crystal	space group	case	functional	result	experiment
orthorhombic LaSc2AlN4	Pmmm, orthorhombic	on the lattice of YSc2AlN4	LDA	DOS within ~0.2 eV of EF 0.164 states/eV per atom	-
tetragonal BaMgCu	P4/nmm, tetragonal	-	v2-sregTM	DOS within ~0.2 eV of EF 0.787 states/eV per atom	-
LaNiGe	P-6m2	-	vdW-DF-cx	DOS within ~0.2 eV of EF 0.929 states/eV per atom; avg. Fermi velocity vF 3.016 10⁵ m/s	-
orthorhombic TiNbCu3Al	Amm2, orthorhombic	-	BEEF-vdW	DOS within ~0.2 eV of EF 0.871 states/eV per atom	-
hexagonal CaVB4	P6/mmm, hexagonal	-	r²SCAN	DOS within ~0.2 eV of EF 0.393 states/eV per atom; ħω_p (directional average) 4.139 eV; in-plane Drude plasma frequency 4.621 eV; unscreened plasma frequency along c 2.947 eV; ⟨ρλ⟩ (orientational average) 12.00 10⁻¹⁶ Ω m²; ρλ figure of merit for basal-plane transport 10.07 10⁻¹⁶ Ω m²	-
Ti3Au	I4/mmm	-	optB88-vdW	DOS within ~0.2 eV of EF 1.428 states/eV per atom	-
tetragonal LaCo2Ge2	I4/mmm, tetragonal	-	SOGGA	DOS within ~0.2 eV of EF 0.880 states/eV per atom	-
orthorhombic HfNiSi2	Pmn21, orthorhombic	-	AM05	DOS within ~0.2 eV of EF 0.281 states/eV per atom	-
tetragonal ZrNi2Cu	I-4m2, tetragonal	-	HSE12s	DOS within ~0.2 eV of EF 0.215 states/eV per atom; avg. Fermi velocity vF 7.533 10⁵ m/s	-
TiMnAu4	C2/m	-	optPBE-vdW	DOS within ~0.2 eV of EF 0.541 states/eV per atom; spin polarisation in the vicinity of the Fermi level 24.61 %; maximum site-projected spin moment 3.965 Bohr magnetons	-
HfPdAgGa	F-43m	-	MS-PBEl	DOS within ~0.2 eV of EF 0.350 states/eV per atom; avg. Fermi velocity vF 5.709 10⁵ m/s	-
tetragonal RuCoGa2	P4/mmm, tetragonal	on the lattice of RuPtGa2	GGA-PBEsol	DOS within ~0.2 eV of EF 0.673 states/eV per atom; avg. Fermi velocity vF 3.555 10⁵ m/s; spin polarisation in the vicinity of the Fermi level -39.66 %; maximum site-projected spin moment 0.415 Bohr magnetons; ħω_p (directional average) 4.905 eV; in-plane Drude plasma frequency 4.956 eV	-
MnFe2Pb3	Cmmm	-	HSE03	DOS within ~0.2 eV of EF 0.373 states/eV per atom; spin polarisation in the vicinity of the Fermi level -14.45 %; maximum site-projected spin moment 4.141 Bohr magnetons	-
rhombohedral Ta2CAs	R3m, rhombohedral	-	GGA-PBEsol	DOS within ~0.2 eV of EF 0.438 states/eV per atom; avg. Fermi velocity vF 5.883 10⁵ m/s; arithmetic mean of the Voigt and Reuss shear moduli 130.3 GPa; Young's modulus E in the Hill approximation 330.4 GPa; stiffness matrix element C11 370.4 GPa; stiffness matrix element C12 120.8 GPa	-
tetragonal ZrHf2W	P4/mmm, tetragonal	-	HISS	DOS within ~0.2 eV of EF 1.129 states/eV per atom; avg. Fermi velocity vF 4.032 10⁵ m/s	-
trigonal WTiS3Te	P3m1, trigonal	-	r²SCAN	DOS within ~0.2 eV of EF 0.441 states/eV per atom; maximum site-projected spin moment 0.057 Bohr magnetons	-
HfAu	P4/nmm	-	v2-sregTM	DOS within ~0.2 eV of EF 0.483 states/eV per atom; avg. Fermi velocity vF 5.063 10⁵ m/s	-
orthorhombic FeAl	Imma, orthorhombic	+3% biaxial strain in the (001) plane	LDA	DOS within ~0.2 eV of EF 0.843 states/eV per atom; avg. Fermi velocity vF 2.872 10⁵ m/s; spin polarisation in the vicinity of the Fermi level -45.87 %; maximum site-projected spin moment 1.911 Bohr magnetons	unstrained FeAl (Pm-3m): ordered moment 0 μB (for Fe)
tetragonal YTaSb	P4/nmm, tetragonal	-	r²SCAN	DOS within ~0.2 eV of EF 0.480 states/eV per atom; ħω_p (directional average) 3.709 eV; in-plane Drude plasma frequency 4.052 eV; unscreened plasma frequency along c 2.904 eV; ⟨ρλ⟩ (orientational average) 20.04 10⁻¹⁶ Ω m²; ρλ figure of merit for basal-plane transport 16.84 10⁻¹⁶ Ω m²	-
rhombohedral ZrTe2	R-3m, rhombohedral	-	optB88-vdW	DOS within ~0.2 eV of EF 0.277 states/eV per atom	-
HgSbP	Cm	-	HSE12s	DOS within ~0.2 eV of EF 0.062 states/eV per atom	-
FeNi2Te4	C2/m	-	PBEsol+SOC	DOS within ~0.2 eV of EF 0.826 states/eV per atom	-
tetragonal BaLa2Au	P4mm, tetragonal	-	GGA-PBEsol	DOS within ~0.2 eV of EF 1.258 states/eV per atom; avg. Fermi velocity vF 2.743 10⁵ m/s; arithmetic mean of the Voigt and Reuss shear moduli 15.38 GPa; Young's modulus E in the Hill approximation 38.87 GPa; stiffness matrix element C11 54.32 GPa; stiffness matrix element C12 15.19 GPa	-
monoclinic CuAl5	C2/m, monoclinic	-	optB86b-vdW	DOS within ~0.2 eV of EF 0.394 states/eV per atom	-
SrAuSb	P-6m2	+1.6% uniaxial strain along [11-20]	r2SCAN+SOC	DOS within ~0.2 eV of EF 0.099 states/eV per atom	-
tetragonal YNiHgGe2	I-4m2, tetragonal	-	LDA	DOS within ~0.2 eV of EF 0.248 states/eV per atom	-
trigonal ordered PbGe0.5Si2.5	P3m1, trigonal	on the lattice of Sn2GeSi5	r²SCAN	DOS within ~0.2 eV of EF 0.128 states/eV per atom	-
orthorhombic ordered Ge0.5Sn0.5	Pmna, orthorhombic	on the lattice of SiSn	r2SCAN+rVV10	DOS within ~0.2 eV of EF 0.071 states/eV per atom	-
orthorhombic Nb6Cu3Ag	Amm2, orthorhombic	-2.25% biaxial strain in the (010) plane, other dimensions held	SG4	DOS within ~0.2 eV of EF 0.590 states/eV per atom	-
orthorhombic ordered ZnTe0.2Se0.8	Immm, orthorhombic	-	PBEsol+D3(BJ)	DOS within ~0.2 eV of EF 0.255 states/eV per atom	-
rhombohedral ordered ScSbS1.5Te1.5	R-3m, rhombohedral	-	r2SCAN+rVV10	DOS within ~0.2 eV of EF 0.416 states/eV per atom	-
rhombohedral Ga3AlAs3N	R3m, rhombohedral	-	r²SCAN	DOS within ~0.2 eV of EF 0.060 states/eV per atom	-